When Sb2Se3 (Pnma) is measured, the volume is 27.09 Å³/atom (diffraction). We ran PBE+D3 on Sb2Se3 (#58) and found that its average volume per atom is 27 A^3/atom.
When CuAu-I Ga0.5Al0.5As is calculated with PET-OMAD-S (machine-learned potential), the average volume per atom is 23 A^3/atom.